Simulation summary

- tetragonal Ag2NiSn (space group P4/nmm): HSE12 (remark: doubtful: it relaxed to a cell whose proportions differ from the given one's by over 8%) volume per atom 16.6 A^3/atom
- monoclinic Mo5Pt3Ni2 (space group Cm), at 10 gigapascals: PET-OMat-S (machine-learned potential) volume per atom 14.1 A^3/atom
- hexagonal FeCo4Mn (space group P6/mmm): PET-OMat-S (machine-learned potential) volume per atom 11.2 A^3/atom
- Mg2Cd2HgTe5 (space group Cm), +1% biaxial strain in the (001) plane: GGA-PBEsol volume per atom 34.2 A^3/atom
- tetragonal CdPt4PdSb (space group P4/mmm): PET-MAD-S 1.6 (machine-learned potential) volume per atom 17.4 A^3/atom
- hexagonal InAs (space group P-6m2): AM05 volume per atom 21.7 A^3/atom; vs experimental value: InAs (F-43m): volume = 27.79 Å³/atom (diffraction)
- orthorhombic ordered Cs2AgAs0.5Sb0.5 (space group Amm2): GGA-PBEsol volume per atom 37.8 A^3/atom
- cubic NiZnAs (space group F-43m): mBEEF volume per atom 14.6 A^3/atom
- hexagonal HgTe (space group P63/mmc), at 2 gigapascals: HISS (remark: doubtful: it relaxed to a cell whose proportions differ from the given one's by over 8%) volume per atom 33.4 A^3/atom; vs experimental value: HgTe (F-43m) at ambient pressure: volume = 33.85 Å³/atom (diffraction)
- hexagonal BaGe3O4 (space group P-62c): MACE-MPA-0 (machine-learned potential) volume per atom 18.7 A^3/atom
- cubic Bi12TiO20 (space group I23): MACE-MPA-0 (machine-learned potential) volume per atom 16.8 A^3/atom; vs experimental value: volume = 16.09 Å³/atom (293 K, diffraction)
- orthorhombic PbHg2SSe2 (space group Cmc21): PET-MAD-S 1.6 (machine-learned potential) volume per atom 31.2 A^3/atom
- cubic IrRh7 (space group Fm-3m): HSE12 volume per atom 13.5 A^3/atom
- BeOsSi (space group I4mm): r²SCAN volume per atom 11.3 A^3/atom
- hexagonal Ta4SnC2Se (space group P-6m2): r²SCAN volume per atom 15.3 A^3/atom
- Li8SnGeO8 (space group Amm2): PET-MAD-S 1.6 (machine-learned potential) volume per atom 10.0 A^3/atom